First-principles data

- ordered Zr0.5Ti0.5NiGe2 [P4mm, tetragonal], under an applied pressure of 5 GPa: PBEsol+DMFT maximum long-time d-shell magnetic moment in the paramagnetic phase 0.148 μB, largest instantaneous d-electron local moment 1.624 μB, mass enhancement factor 1.224
- Mo2RhCu [Pmmm, orthorhombic]: HSE06 hybrid DFT calculated bandgap energy 0.0 eV
- MgSc2SnO6 [R3]: SCAN+rVV10 enthalpy of formation -3.2 eV per atom
- RuCoAl [Cmcm], +1.6% biaxial strain in the (001) plane: r2SCAN meta-GGA V/N 13 Å³ per atom
- K2Li2SnTe4 [C222]: HLE17 average electron effective mass 0.51 m₀
- TiTaHfAl5 [P4/mmm, tetragonal]: DFT (PBEsol) N(E) within ~0.2 eV of EF 0.399 states/eV per atom, modulus of rigidity (Hill average) 84.00 GPa, aggregate Young's modulus Y (VRH) 205.2 GPa, elastic modulus C11 198.2 GPa, elastic modulus C12 114.0 GPa, elastic modulus C13 63.39 GPa
- TaCoAl5 [P4/mmm]: PET-OMat-S (machine-learned potential) softest optical mode frequency at q = 0 (negative if unstable) 137.3 cm-1
- BaPtZn [P-6m2, hexagonal]: PET-MAD-S 1.6 (machine-learned potential) enthalpy of formation -0.8 eV per atom
- Ru2GeSb [Pmc21, orthorhombic]: vdW-DF-cx N(E) within ~0.2 eV of EF 0.407 states/eV per atom
- Zr3Ti3C4 [C2]: r2SCAN meta-GGA enthalpy of formation -0.7 eV per atom
- Sr2Cr3As2O2 [I-4m2, tetragonal], under an applied pressure of 4 GPa: HSE06 hybrid DFT magnetic moment 0.3 μ_B/atom
- Na2AgAuSe2 [P-6m2]: DFT (PBEsol) softest optical mode frequency at q = 0 (negative if unstable) 32.51 cm-1
- chalcopyrite CuTlSe2: PET-OMat-S (machine-learned potential) enthalpy of formation -0.2 eV per atom [experimental value: formation enthalpy = -98 kJ/mol (at 298 K, by electromotive force measurements)]
- Pb4GeS3Se2 [I4mm, tetragonal]: PET-MAD-S 1.6 (machine-learned potential) enthalpy of formation -0.6 eV per atom
- Ti3Mn [Immm]: r²SCAN+rVV10 N(E) within ~0.2 eV of EF 0.712 states/eV per atom, average Fermi velocity 3.086 10⁵ m/s
- Ta5Mo2 [I4/mmm]: PBEsol+DMFT maximum long-time d-shell magnetic moment in the paramagnetic phase 0.089 μB, largest instantaneous d-electron local moment 1.725 μB, mass enhancement factor 1.033
- BaNiSn3 [I4mm, tetragonal]: r2SCAN meta-GGA (remark: without LO-TO splitting) top zone-centre optical mode 192 cm-1
- Cu2CdSiSeTe3 [Cm, monoclinic], under uniaxial strain of -1% in the [100] direction: DFT (PBEsol) strain energy 0.518 meV atom⁻¹, uniaxial stress (tension positive) -0.641 GPa
- YPtAg [Cmcm]: r2SCAN meta-GGA total EPC strength λ 0.237, mean free path le of conduction electrons at 300 K 13.02 nm
- MgZn3Hg2O6 [Pm, monoclinic]: DFT (PBEsol) enthalpy of formation -1.3 eV per atom
- LiCd2GaTe4 [I-42m, tetragonal]: optB88-vdW V/N 33 Å³ per atom
- BaAu2BAs [I4mm, tetragonal], at the lattice parameters of BaIr2BAs: optB86b-vdW N(E) within ~0.2 eV of EF 0.487 states/eV per atom
- PdAg3 [Pm-3m, cubic]: HSE06 hybrid DFT (remark: doubtful) N(E) within ~0.2 eV of EF 0.211 states/eV per atom
- Ga7PSb6 [I-4m2, tetragonal], at the lattice parameters of Al7PSb6: PBEsol+D3 calculated bandgap energy 0.0 eV